Measurements on CuCrS2 (R3m) find a volume of 16.35 Å³/atom (300 K, diffraction). With GGA-PBE, we obtain for copper chromium disulfide [R3m] a V/N of 16.5 Å3/atom. With PET-MAD-S 1.6 (machine-learned potential), we obtain for the (10-10) surface of Na2ThF6 [P-62m] (20.7 Å film) a surface energy σ of 0.36 J/m². With PBE+D3, we obtain for MgZn5Al4N8 [C2] (remark: doubtful: it includes the strain energy of another functional's geometry) a ΔE_f of -0.59 eV per atom. With GGA-PBE, we obtain for a thin film exposing the (11-20) face of ScInN2 (about 7 Å thick, with Al for the outermost Sc) an avg. NN distance r_NN of 1.958 Å, a vertical height h between the lowest and highest atoms of 5.253 Å and a nearest-neighbour distance from a substitution site to the rest of the slab of 1.813 Å. Calculations on the (010) surface of IrNiSi2 [Pmc21] (17.9 Å film) with DFT-LDA (remark: doubtful: it includes the strain energy of another functional's geometry) yield a surface energy σ of 3.25 J/m². With PW91, we obtain for a V_{In}[0] center (site 2 of 2) in InGaAlN3 [P3m1] (36-atom cell) (remark: doubtful: the moment doesn't fit the electron count, so bands are partly filled on this k-mesh) a net spin magnetisation per cell of 2.759 μB and a maximum site-projected spin moment of 0.264 μB. Calculations on ScCu2GaO4 [P-3m1] with r2SCAN meta-GGA yield a unit cell dimension a of 3.092 Å, a unit cell dimension c of 11.41 Å, a density of 5.375 g/cm3, an avg. NN distance r_NN of 1.888 Å and a minimum interatomic distance of 1.826 Å. With MACE-MPA-0 (machine-learned potential), we obtain for a neutral Ta vacancy (site 2 of 2) in TaWN2 [Pmm2] (24-atom cell, from the pure elements) a formation enthalpy of 1.44 eV. Calculations on the (100) surface of CoNi6 [C2/m] (14.9 Å film) with r2SCAN meta-GGA yield an E_vac − E_F of 4.63 eV. With r2SCAN meta-GGA, we obtain for Sn2Te2SSe [Cm] (remark: doubtful: it includes the strain energy of another functional's geometry) a formation energy referenced to the Cm phases of Sn2S3Se and Sn2Te3Se of 38.53 meV per atom. With HSE06@PBE, we obtain for a sheet of GeBiSbTe4 [P21/m] (1 layer) an ionization potential of 5.17 eV. Calculations on a Sb_{Ge} center (next to 4 Si) in Si5Ge4Sn [R3m] (25% Sb) with GGA-PBEsol yield a mean density of states in a window of roughly ±0.4 eV centred on E_F of 0.350 states/eV per atom.